Computed values

1. MnOF [#88]: r²SCAN theoretical smallest direct gap 1.37 eV
2. EuCO3 [#11]: r2SCAN+rVV10 theoretical smallest direct gap 0.63 eV
3. ScYS3 [#62]: GGA-PBE theoretical smallest direct gap 1.89 eV
4. YLaCI2 [#160]: BEEF-vdW theoretical smallest direct gap 0.75 eV
5. Sr2LaTa3O11 [Immm]: HSE theoretical smallest direct gap 4.67 eV
6. CuLiTe [#216]: r²SCAN theoretical smallest direct gap 1.53 eV, theoretical band gap with SOC 1.37 eV
7. AuRb4CsAs2 [#166]: HSE theoretical smallest direct gap 1.91 eV, theoretical band gap with SOC 1.47 eV
8. monoclinic Tm2O3: HSE (remark: 4f levels left out) theoretical smallest direct gap 5.95 eV; vs experiment: Tm2O3 (Ia-3): band gap 5.4 eV (optical edge)